DFT results

Compound & Symmetry & Case & observed & Theory & Remark & Result \\
\hline
chromium niobium molybdenum nitride (Cr$_2$NbMoN$_4$) & P3m1 & - & - & PBEsol & - & lattice parameter along the a axis 2.782 Å; c-axis lattice parameter 10.82 Å; mass density 7.991 g cm⁻³; mean nearest-neighbour distance 2.072 Å; smallest first-neighbour distance of chromium 2.020 Å; distance from chromium to the furthest atom in its first coordination sphere 2.066 Å \\
21R-CSi & - & - & - & non-SCC DFTB (tight binding) & - & E − E(P63mc) -1.47 meV per atom \\
Ge2SiN4 & R3m & -0.75% biaxial strain in the (0001) plane & - & PBE & - & electron effective mass 0.38 m₀ \\
indium aluminum sulfide (InAlS$_3$) & P6$_3$/mmc & - & - & SevenNet-0 (machine-learned potential) & - & V/N 21.2 Å³/atom \\
intermetallic TaNb$_3$Co$_8$ & R3m & -1% biaxial strain in the (0001) plane & - & PET-OMat-S (machine-learned potential) & - & V/N 12.5 Å³/atom \\
In2Ga2P3As & R3m & - & - & LAK & - & calculated band gap E$_g$ 1.04 eV \\
Ag2Al3 & P-3m1 & - & - & PET-OMat-S (machine-learned potential) & - & ΔH$_f$ 0.02 eV per atom \\
As$_3$In$_4$P & Pmm2 & - & - & TPSS & doubtful: the gap is so narrow that the bands may be crossed or inverted & calculated minimum vertical band gap 0.015 eV \\
WSSe & P3m1 & - & - & PBEsol & doubtful: it includes the strain energy of another functional's geometry & ΔH$_f$ -0.75 eV per atom \\
RbMgBO3 & P63/mmc & - & - & PBEsol & - & directionally averaged hole effective mass (harmonic mean) 1.389 m₀; G$_{VRH}$ 50.21 GPa; Young's modulus (Voigt–Reuss–Hill average) 129.6 GPa; ν$_{VRH}$ 0.290 \\
STe$_3$V$_2$ & - & nanosheet & - & PBEsol & doubtful & E$_{vac}$ − E$_F$ 4.87 eV \\
potassium tantalum niobium oxide (K$_3$TaNb$_2$O$_9$) & Amm2 & +4.5% biaxial strain in the (100) plane & - & PBE0@PBE & - & calculated minimum vertical band gap 5.655 eV \\
intermetallic Fe$_5$Ni$_3$Pt$_2$ & R-3m & - & - & PBE & - & magnetization M 1.74 μ_B/atom \\
B2 CoHf & Pm-3m & at 4 GPa & - & PBE & not the ground state & density of states N(E) averaged over approximately E$_F$ ± 0.2 eV 0.917 states/eV per atom; average Fermi velocity 3.737 10⁵ m/s; spin polarisation in the vicinity of the Fermi level -5.10 % \\
Al$_2$SSe & P-6m2 & +1.5% biaxial strain in the (0001) plane & - & PBE+D3(BJ) & - & energy relative to the unstrained structure 3.798 meV per atom; average in-plane stress (tensile positive) 1.774 GPa \\
diamond-cubic Ge & - & at 1.5 GPa & Ge (Fd-3m) at ambient pressure: bulk modulus = 77.8 GPa & PBE & - & bulk modulus K 64 GPa \\
Cl$_3$Cs$_5$Se & P-62m & - & - & MACE-MPA-0+D3(BJ) (machine-learned potential) & - & V/N 55.2 Å³/atom \\
InScO3 & P3m1 & - & - & vdW-DF-cx & - & electron effective mass 0.34 m₀ \\
FeCoNi2 & F-43m & - & - & TPSS & - & density of states N(E) averaged over approximately E$_F$ ± 0.2 eV 1.094 states/eV per atom; average Fermi velocity 2.345 10⁵ m/s; spin polarisation in the vicinity of the Fermi level -71.38 %; largest on-site spin moment 2.734 μ_B \\
B1 CrN & - & - & volume = 8.92 Å³/atom (diffraction) & PBE & not the ground state; doubtful & V/N 9.1 Å³/atom \\
GeN$_8$Si$_5$ & I-4 & +1.6% biaxial strain in the (001) plane, other dimensions held & - & PBE & - & mean nearest-neighbour distance 1.776 Å; smallest first-neighbour distance of nitrogen 1.758 Å; distance from nitrogen to the furthest atom in its first coordination sphere 1.866 Å \\
sodium lithium niobium oxide (NaLiNb$_2$O$_6$) & R3 & +1.5% biaxial strain in the (11-20) plane & - & HSE06@PBE & - & calculated band gap E$_g$ 4.99 eV \\
stannite CdCu$_2$SnTe$_4$ & - & - & - & PBE & - & V/N 31.9 Å³/atom \\
Al$_2$AsP & R3m & -2.4% biaxial strain in the (0001) plane & - & PBEsol & - & lowest zone-centre optic mode frequency (negative when imaginary) 81.42 cm^-1; average high-frequency dielectric constant 8.849 \\